Computed values

[r²SCAN] P2 Sr1 Zn2 (P-3m1): formation energy = -0.84 eV per atom
[r2SCAN+rVV10] Hf4BN3 (R-3m), (01-18) surface: work function = 2.98 eV
[r2SCAN+rVV10] Cu2HgSiTe3S (Cm): density = 6.34 g/cm³, energy above competing phases = 45 meV/atom, cohesive energy = 3.25 eV/atom
[r²SCAN] TiV2N (C2221): volume = 12.1 Å³ per atom
[r2SCAN+U] Ca2FeTaO6 (P21/c): formation energy = -3.02 eV per atom
[r²SCAN] Cu2 Sn1 Y2 (P4/mbm): root-mean-square Fermi velocity = 4.84 10⁵ m/s, plasma frequency along a = 2.80 eV, plasma frequency along b = 2.80 eV, plasma frequency along c = 5.53 eV
[PBEsol] L12 La3In: volume = 30.6 Å³ per atom; vs observed: volume = 32.88 Å³/atom (diffraction)
[r²SCAN] Ni1 Pd3 Si4 (P21/m): bulk modulus = 167 GPa
[r2SCAN+U+rVV10] K2NiF4-type Rb2MgF4 (I4/mmm), (001) slab: ionization energy = 6.32 eV
[r²SCAN] N1 O1 Ti6 (P-31c): formation energy = -1.30 eV per atom
[HSE06] Er2 Ge2 O7 (Fd-3m) (remark: without spin-orbit coupling): complexity factor of the electrons in HSE06 = 1, electron mass in HSE06, in the lightest direction = 0.34 mₑ, electron mass in HSE06, in the heaviest direction = 0.34 mₑ, least vertical distance from the electrons' band to the next, near its edge, in HSE06 = 1.5 eV, assured complexity factor of the electrons in HSE06 = 1, assured density-of-states mass of the electrons in HSE06 = 0.34 mₑ
[the study of a defect in HSE06 (with r2SCAN+rVV10's lattice and size correction)] Br2 Se1 Sr2 (P-3m1), substitutional bismuth impurity at the strontium site (Bi_Sr): defect's donor level by HSE06, below the conduction-band bottom = 1.45 eV, defect's acceptor level by HSE06, above the valence-band top = 3.16 eV, defect's deepest level by HSE06, from the nearer band edge = 1.45 eV
[r2SCAN, against HSE06's band edges] Ga2 Ge1 Mg1 N4 (I-42m), interstitial palladium (Pd_i): defect's donor level, below the conduction-band bottom = 0.36 eV, defect's acceptor level, above the valence-band top = 3.07 eV, defect's deepest level, from the nearer band edge = 1.35 eV
[r²SCAN] SrSm2FeS5 (I4/mcm) (remark: 4f moments left out; the magnetic order is undecided): magnetic moment = 0.44 μB per atom
[the study of adsorption in HSE06+D4 (starting from r2SCAN's structures)] Cu3 Li1 (I4/mmm), (112) slab: adsorption energy of H by HSE06+D4 = -0.59 eV, adsorption energy of S by HSE06+D4 = -1.92 eV, adsorption energy of H less that of S by HSE06+D4 = 1.33 eV
[r²SCAN] Ni6 Pr3 Si2 (Im-3m), (110) slab (remark: on the PrNiSi side of (110), next to Pr): barrier to splitting adsorbed NH3 in r2SCAN = 0.72 eV, transition-state energy for splitting NH3 in r2SCAN = -0.12 eV